First-principles data

PET-MAD-S 1.6 (machine-learned potential) run on Mo3In (P4/mmm) (remark: doubtful: it relaxed to a cell whose proportions differ from the given one's by over 8%) finished: single-crystal elastic constant C44 = 75.06 GPa, Poisson's ratio (Hill) = 0.341, longitudinal sound velocity vl (polycrystalline) = 5.031 km/s, polycrystalline shear wave velocity = 2.472 km/s, θD^el = 321.5 K
DFT (PBEsol) run on Mg3VO4 (P2/c) finished: mean atomic volume = 9.3 Å³ per atom
MACE-MPA-0 (machine-learned potential) run on AlRhTa (#74) finished: ΔEf = -0.57 eV atom⁻¹
DFT (r2SCAN) run on cuprite cuprous oxide, -3% uniaxial strain along [110] finished: strain energy per atom = 0.757 meV atom⁻¹, uniaxial tensile stress (negative in compression) = -0.634 GPa
PET-OMAD-S (machine-learned potential) run on GaSbNP (#156) finished: mean atomic volume = 18.4 Å³ per atom
DFT (r2SCAN) run on BaCa4Mg (P4/mmm) finished: average DOS within approximately ±0.2 eV of the Fermi level = 1.202 states/eV per atom, free-carrier plasma energy averaged over all directions = 3.046 eV, basal-plane Drude plasma energy ħω_p = 3.230 eV, Drude ħω_p (c-axis component) = 2.637 eV, ρ × λ (directional average) = 20.94 10⁻¹⁶ Ω m², in-plane ρ0 × λ (⊥ c) = 19.95 10⁻¹⁶ Ω m²
r2SCAN+rVV10 run on NbW2S4Te2 (Cm) finished: average DOS within approximately ±0.2 eV of the Fermi level = 0.353 states/eV per atom
PET-OMAD-S (machine-learned potential) run on LuInN2 (I41/amd) finished: bulk modulus = 148 GPa
GLLB-SC run on Mg₂CaPAs (#156) finished: me* = 0.42 m0
vdW-DF-cx run on ordered Mg₀.₇₅Zn₀.₂₅O (#187), +1% uniaxial strain along [11-20] finished: strain energy per atom = 0.190 meV atom⁻¹, uniaxial tensile stress (negative in compression) = 0.551 GPa
PET-OMat-S (machine-learned potential) run on InZrHf (#129), -3.6% biaxial strain in the (110) plane finished: strain energy per atom = 44.28 meV atom⁻¹, mean biaxial stress (tension positive) = -9.073 GPa
DFT (r2SCAN) run on Pt3Ag2 (P-3m1) finished: mass density = 16.74 g/cm^3, average distance from each atom to its closest neighbor = 2.766 angstrom, unit cell dimension a = 2.766 angstrom, c = 11.99 angstrom, avg. NN distance at the Ag site (12 neighbors) = 2.823 angstrom
HISS run on Li3Cl2At (Imm2), +2.4% biaxial strain in the (001) plane finished: mean atomic volume = 24.8 Å³ per atom
DFT (r2SCAN) run on ordered In₀.₈Ga₀.₂N (#71) finished: computed smallest valence-to-conduction band gap at the same k-point = 0.473 eV [lab value: In0.8Ga0.2N (alloy, P63mc): band gap 0.98 eV (film, 10 K, photoluminescence)]
MS-PBEl run on BaSn3Te4 (Pm-3m) finished: computed energy band gap = 0.21 eV
r2SCAN+rVV10 run on TaHfCSb (#186) finished: ΔEf = -0.66 eV atom⁻¹
hybrid DFT (HSE06) run on SnK₂Se₃ (#2), -0.5% biaxial strain in the (001) plane finished: computed energy band gap = 2.65 eV
hybrid DFT (HSE06) run on Ni₂PdHfGe₂ (#99) finished: average DOS within approximately ±0.2 eV of the Fermi level = 0.707 states/eV per atom
DFT (PBEsol) run on MgZnO2 (Cmmm), +1.5% biaxial strain in the (001) plane finished: lowest optical phonon frequency at Γ (imaginary shown as negative) = 71.27 cm^-1, mean phonon thermal conductivity κph at a temperature of 300 K = 27.17 W m⁻¹ K⁻¹, isotropic average of the lattice thermal conductivity tensor at room temperature in the absence of isotopic disorder = 28.73 W m⁻¹ K⁻¹
PBEsol+DMFT run on CoMn₂Ge (#216), +3% shear strain between [110] and [001] finished: highest long-lived on-site d-electron moment in the paramagnetic (PM) phase = 3.323 μB, largest instantaneous d-shell moment m_inst = 3.526 μB
DFT (PBEsol) run on ordered CuIn₀.₅Ga₀.₅S₂ (#82), -1.5% uniaxial strain along [110] (remark: without LO-TO splitting) finished: maximum zone-center phonon frequency (no LO-TO splitting) = 343 cm^-1
hybrid DFT (HSE06) run on ordered KBr₀.₅Cl₀.₅ (#65) finished: computed energy band gap = 5.45 eV
DFT (PBEsol) run on Cs2IF (P4/mmm) finished: mean atomic volume = 45.9 Å³ per atom
DFT (r2SCAN) run on Hf₂GeN (#194) (remark: without LO-TO splitting) finished: maximum zone-center phonon frequency (no LO-TO splitting) = 523 cm^-1